DFT results

optB88-vdW predicts that the neutral sulfur vacancy (site 1 of 3) in NbSnS3Se (P3m1, #156) (supercell of 24 atoms) has a DOS within ~0.4 eV of E_F of 0.360 states/eV per atom.
r2SCAN meta-GGA predicts that intermetallic YTaMo2W2 (Imm2, #44) has a DOS within ~0.4 eV of E_F of 0.481 states/eV per atom.
r2SCAN meta-GGA gives intermetallic W7Mo (C2/m, #12) a DOS within ~0.4 eV of E_F of 0.444 states/eV per atom.
DFT (PBEsol) predicts that germanium substituting for aluminum (site 4 of 4) in Al4P3Sb (R3m, #160) (sublattice concentration 1/16) has a DOS within ~0.4 eV of E_F of 0.117 states/eV per atom.
revTPSS gives HfZrB4 (hafnium zirconium boride) (Immm, #71) a DOS within ~0.4 eV of E_F of 0.094 states/eV per atom.
rVV10 predicts that Sn2WMoS8 (tin tungsten molybdenum sulfide) (Pmm2, #25) has a DOS within ~0.4 eV of E_F of 0.367 states/eV per atom.
RPBE gives NiP (nickel phosphide) (Pbca, #61) a DOS within ~0.4 eV of E_F of 0.373 states/eV per atom.
r2SCAN meta-GGA predicts that the neutral hydrogen interstitial in intermetallic Al2Ir (P4/mmm, #123) (supercell of 24 atoms) has a DOS within ~0.4 eV of E_F of 0.242 states/eV per atom.
vdW-DF-C09 predicts that Ta2O3Se (P3m1, #156) has a DOS within ~0.4 eV of E_F of 0.686 states/eV per atom.
r2SCAN meta-GGA predicts that intermetallic Li2Mg (I4/mmm, #139) has a DOS within ~0.4 eV of E_F of 0.446 states/eV per atom.
r2SCAN meta-GGA gives oxygen substituting for boron in perovskite-type LaRh3B (doped with 14.3% oxygen) (remark: doubtful) a DOS within ~0.4 eV of E_F of 0.563 states/eV per atom.
DFT (PBEsol) gives Nb substituting for W (6-fold site) in W2Ti2C3Si (P-3m1) (8.33% Nb) a DOS within ~0.4 eV of E_F of 0.396 states/eV per atom.
DFT (PBE) gives intermetallic CoNiAl2 (Fm-3m, #225) a DOS within ~0.4 eV of E_F of 0.534 states/eV per atom, a spin polarization near the Fermi level of -10.29 % and a maximum spin magnetic moment on a single atom of 0.617 μB.
r²SCAN+SOC predicts that Se substituting for S in TaSnS2 (P63/mmc) (1 in 16) (remark: doubtful) has a DOS within ~0.4 eV of E_F of 0.246 states/eV per atom.
r2SCAN meta-GGA predicts that 1H-CaAlSi (P-6m2) has a DOS within ~0.4 eV of E_F of 0.323 states/eV per atom.
DFT-LDA gives chlorine substituting for selenium (site 6 of 6) in SnPt3S2Se6 (P3m1, #156) (doped with 16.7% chlorine) (remark: doubtful) a DOS within ~0.4 eV of E_F of 0.328 states/eV per atom.
optB86b-vdW gives oxygen substituting for fluorine (5-fold site) in CsAgF3 perovskite (doped with 8.33% oxygen) a DOS within ~0.4 eV of E_F of 0.388 states/eV per atom.
Measurements on MnB2 (P6/mmm) find an ordered moment of 2.6 μB (for Mn, by neutron diffraction). r²SCAN+rVV10 gives MnB2 (P6/mmm) a DOS within ~0.4 eV of E_F of 0.134 states/eV per atom and a maximum spin magnetic moment on a single atom of 2.795 μB.
DFT (PBEsol) predicts that intermetallic Fe2PdNi (P4/mmm, #123) has a DOS within ~0.4 eV of E_F of 0.751 states/eV per atom, a spin polarization near the Fermi level of -43.61 % and a maximum spin magnetic moment on a single atom of 2.745 μB.
revPBE gives bromine substituting for sulfur in Pt3Bi2S2 (platinum bismuth sulfide) (I213, #199) (sublattice concentration 1/8) a DOS within ~0.4 eV of E_F of 0.262 states/eV per atom.
DFT (PBE) predicts that sulfur substituting for carbon in TiTaC2 (titanium tantalum carbide) (R-3m, #166) (doped with 7.14% sulfur) has a DOS within ~0.4 eV of E_F of 0.309 states/eV per atom.
PW91 predicts that Zr3TaTe8 (zirconium tantalum telluride) (P2/m, #10) has a DOS within ~0.4 eV of E_F of 0.432 states/eV per atom.
DFT (PBEsol) predicts that CSi3 (C2/m, #12) has a DOS within ~0.4 eV of E_F of 0.167 states/eV per atom.
rVV10 gives the neutral selenium vacancy (site 1 of 4) in NbW3Se8 (niobium tungsten selenide) (Pmm2, #25) (supercell of 24 atoms) a DOS within ~0.4 eV of E_F of 0.216 states/eV per atom.